Simulation summary

r²SCAN predicts that MnCr$_{2}$N (space group C222$_{1}$) has a magnetic moment of 0.00 μB/atom.

a test of r2SCAN+rVV10's magnetic order (no splitting calculated) predicts that TcLi$_{2}$I$_{6}$ (space group R$\bar{3}$) has a mean altermagnetic splitting in HSE06 of 0.000 eV.

Experiment gives Cs2PtI6 (Fm-3m) a band gap of 1.3 eV (powder, experimental gap). HSE06 gives Cs2PtI6 (space group Fm-3m) a computed band gap of 1.15 eV.

As measured, AlOCl (Pmmn) has a volume of 16.71 Å³/atom (diffraction). optB86b-vdW gives AlOCl (aluminium oxychloride) (space group Pmmn) a volume of 15.0 Å³/atom.

r²SCAN gives Na3Ni2O4I (space group P21/m) a volume of 14.4 Å³/atom.

r²SCAN predicts that NiSb2O4 (space group P42/mbc) has a density of 5.79 g/cm³, an energy above competing phases of -21 meV/atom and a cohesive energy of 4.38 eV/atom.

PBEsol gives ReLa$_{2}$O$_{6}$ (space group P2$_{1}$/c) a formation energy of -2.72 eV/atom.

r2SCAN+rVV10 predicts that BiPb$_{3}$TlO$_{5}$ (space group P4/nmm) has a formation energy of -1.17 eV/atom.